Simulation summary

* CdZnTe2 in P3m1: DFT (PBE) lowest optical phonon at the zone centre (negative if imaginary) 33.85 cm⁻¹
* lonsdaleite-type elemental tin: r2SCAN meta-GGA density of states within about 0.2 eV of the Fermi level 0.029 states/eV per atom
* CaGeH4 in P-6m2: PET-MAD-S 1.6 (machine-learned potential) (remark: doubtful: it relaxed to a cell whose proportions differ from the given one's by over 8%; without LO-TO splitting) highest zone-center phonon 1325 cm-1
* In3Se2S, freestanding sheet, +1% biaxial strain in its plane: rSCAN (remark: doubtful) electron affinity 4.57 eV
* Cs2PdF6 in Fm-3m, -2% uniaxial strain along [111]: DFT (PBEsol) energy relative to the unstrained cell 0.591 meV/atom, uniaxial stress, positive in tension -0.393 GPa
* ordered ScIn0.5Ga0.5S3 in P-3m1: DFT (PBE) calculated band gap 0.40 eV
* lead tin sulfide (PbSnS2) in R-3m: DFT (PBE) volume 25.9 Å³/atom
* CoCu in P-6m2, -2.4% biaxial strain in the (11-20) plane: DFT-LDA density of states within about 0.2 eV of the Fermi level 1.191 states/eV per atom, mean Fermi velocity 2.749 10⁵ m/s, spin polarisation near the Fermi level -65.30 %, largest spin moment on one atom 1.404 μB
* RuCoNi in I4mm: r2SCAN meta-GGA magnetic moment 1.05 μB/atom
* SnSSe, freestanding sheet, +6% biaxial strain in its plane: DFT (PBE) mean distance to the nearest neighbour 2.724 Å, height between the outermost atoms 2.916 Å, shortest distance from Sn to its first shell of neighbours 2.696 Å, longest distance from Sn to its first shell of neighbours 2.779 Å
* double perovskite Ca2NiOsO6: PBE+U magnetic moment 0.00 μB/atom [measured: saturation moment per atom = 0.048 μB (powder, 5 K, SQUID hysteresis loop to 5 T)]
* scandium manganese iron oxide (ScMn5Fe2O12) in C2/m: PBE+U formation energy -2.04 eV/atom
* w-boron nitride, +2% biaxial strain in the (10-10) plane, other dimensions held: GFN1-xTB (tight binding) calculated smallest direct gap 8.873 eV [measured: BN (hexagonal (h-BN), P63/mmc): smallest direct gap = 6.4 eV (film, 300 K, photocurrent spectroscopy)]
* Ce2GaSb4As in I4mm, -1.2% biaxial strain in the (001) plane: MS2 calculated band gap 0.00 eV
* tantalum molybdenum sulfide (TaMo3S8) in P-6m2, +1.5% biaxial strain in the (0001) plane: GFN1-xTB (tight binding) (remark: doubtful: it relaxed to a cell whose proportions differ from the given one's by over 8%) density of states within about 0.4 eV of the Fermi level 0.228 states/eV per atom, energy relative to the unstrained cell 4.697 meV/atom, mean in-plane stress, positive in tension 2.724 GPa
* GaBPAs in P3m1, -0.8% biaxial strain in the (0001) plane: DFT (PBEsol) volume 16.4 Å³/atom
* ordered Mo0.75W0.25S2 in Imm2, +1.5% uniaxial strain along [001], other dimensions held: PBE+D3(BJ) calculated band gap 0.80 eV
* tin(II) oxide, freestanding sheet: r2SCAN meta-GGA electron affinity 2.37 eV
* ordered Mg0.5Cd0.5Se in P4mm: rev-vdW-DF2 density 4.223 g/cm³, mean distance to the nearest neighbour 2.664 Å, lattice constant a 5.239 Å, lattice constant c 4.222 Å, mean distance from the Mg site to its 4 nearest neighbours 2.647 Å
* cubic rubidium hexabromostannate(IV), at 4 GPa: LAK calculated smallest direct gap 1.643 eV
* CdIn2SnO6 in P-6m2: r²SCAN+rVV10 formation energy -1.55 eV/atom
* LiBaCl3 in Pm-3m: PBE+D3 shear modulus (Hill average) 20.42 GPa, Young's modulus (Hill average) 51.14 GPa, elastic constant C11 62.36 GPa, elastic constant C12 20.41 GPa, elastic constant C44 20.06 GPa
* ordered Ta0.5Nb0.5N in P-6m2, -1.2% biaxial strain in the (0001) plane: MACE-MPA-0 (machine-learned potential) volume 10.7 Å³/atom
* ordered InP0.5Sb0.5 in P3m1: MACE-MPA-0 (machine-learned potential) elastic constant C44 17.93 GPa
* monoclinic tungstia in P21/c, +5.4% shear strain between [100] and [010]: DFT (PBE) (remark: doubtful) hole mass (harmonic mean over directions) 1.714 m_e
* MgZn5O6 in Cm, -1.5% biaxial strain in the (001) plane: DFT (PBEsol) volume 11.7 Å³/atom
* WTi3CN3 in P3m1: GFN1-xTB (tight binding) volume 9.7 Å³/atom
* Nb-Ti-Al compound NbTiAl10 in P312: r2SCAN meta-GGA (remark: doubtful: it includes the strain energy of another functional's geometry) formation energy -0.22 eV/atom
* lithium iron nickel oxide (Li2FeNiO4) in I-4m2: vdW-DF-cx magnetic moment 0.42 μB/atom
* indium gallium antimonide (In2GaSb3) in I-4m2: MACE-MPA-0 (machine-learned potential) bulk modulus 44 GPa
* HfSiC2 in P63mc: MACE-MPA-0 (machine-learned potential) (remark: doubtful: it relaxed to a cell whose proportions differ from the given one's by over 8%) lowest optical phonon at the zone centre (negative if imaginary) 57.87 cm⁻¹
* In3NSb2 in Immm, at 1.5 GPa: PBE+D3(BJ) density of states within about 0.2 eV of the Fermi level 0.330 states/eV per atom